Crystal; Symmetry; Method; Modulus of elasticity in shear [GPa]; Young's modulus E [GPa]; measured
Pd5Te; C2/m; DFT (r2SCAN); 36; 100; -
V₂Ta₄Sr₅Ba₂O₂₁; R32, no. 155; DFT (r2SCAN); 78; 198; -
GaMg₂SbN₄; Pmn2₁, no. 31; DFT (r2SCAN); 75; 191; -
L12 lanthanum tristannide; Pm3̄m, no. 221; DFT (r2SCAN); 24; 64; Young's modulus = 64 GPa (nanoindentation)